First-principles data

HSE06 predicts that orthorhombic V₄Pd (Fmmm) has a computed band gap of 0.00 eV.
HSE12 gives tetragonal Ag₂CuSbS₄ (I-4) (using the Ag₂CuAsS₄ cell parameters) a computed band gap of 1.56 eV.
Experimentally, VPd3 (I4/mmm) has a volume of 14.34 Å³/atom (diffraction). optB88-vdW predicts that cubic VPd₃ (Pm-3m) (remark: not the ground state) has a volume of 14.7 Å³/atom.
HSE06 gives hexagonal VTe₂ (P-6m2) a computed band gap of 0.50 eV.
In experiments on Pb2BO3Br (P321), the band gap is 3.33 eV (UV absorption edge). HSE06 predicts that trigonal Pb₂BO₃Br (P321) has a computed band gap of 4.28 eV.
LDA predicts that Cu2MoBr6 (R-3) (-2.4% biaxial strain in the (0001) plane) has a density of states within about 0.2 eV of the Fermi level of 0.467 states/eV per atom, a spin polarisation near the Fermi level of 99.63 % and a largest spin moment on one atom of 2.035 μB.
Experiment gives Mg3NSb (Pm-3m) a smallest direct gap of 1.3 eV (film, 295 K, optical absorption onset). PBEsol predicts that Mg3NSb (Pm-3m) (+1.6% biaxial strain in the (001) plane, other dimensions held) has a computed band gap of 0.66 eV.
PBEsol predicts that Zr2RuSi2 (Immm) (-1% uniaxial strain along [001]) (remark: without LO-TO splitting) has a top optical phonon of 442 cm-1.